Computed values

## monoclinic Ge₂Se₃Sn₂Te [Pm], 2D slab, 2-layer
PBEsol results
remark: doubtful
ionization energy: 4.3 eV

## TeSe [C2], (100) surface, 16.7 Å film
PBE results
calculated smallest direct gap: 0.647 eV
observed: bulk Se0.5Te0.5 (alloy, P3121): optical gap 0.75 eV (approximate, nominal composition, optical absorption)

## tetragonal CrN₅Nb₄ [I4/mmm], (110)-oriented surface, 8.6 Å slab
PBEsol results
remark: not the ground state
work function: 3.2 eV

## MnP-type PtGe [Pnma]
PBE results
density of states within about 0.2 eV of the Fermi level: 0.254 states/eV per atom

## monoclinic Al₅As₅Ga₃Sb₃ [Cm]
PBE+D3 results
mean electron effective mass: 0.05 m_e

## rhombohedral Au₂InSb₂Sn [R3m]
MACE-MPA-0 (machine-learned potential) results
remark: doubtful: it relaxed to a cell whose proportions differ from the given one's by over 8%
elastic constant C11: 70.03 GPa
elastic constant C12: 61.26 GPa
elastic constant C13: 63.31 GPa
elastic constant C33: 74.38 GPa
elastic constant C44: 12.48 GPa

## KH [Fm-3m]
rev-vdW-DF2 results
remark: doubtful: it includes the strain energy of another functional's geometry
formation energy: -0.3 eV/atom
observed: formation enthalpy -57.7 kJ/mol (powder, tabulated standard enthalpy of formation)

## cubic Pt₂Th [Fd3̄m], neutral Th-on-Pt antisite defect, 24-atom cell, Pt-rich growth conditions
PBEsol results
formation energy: 5.7 eV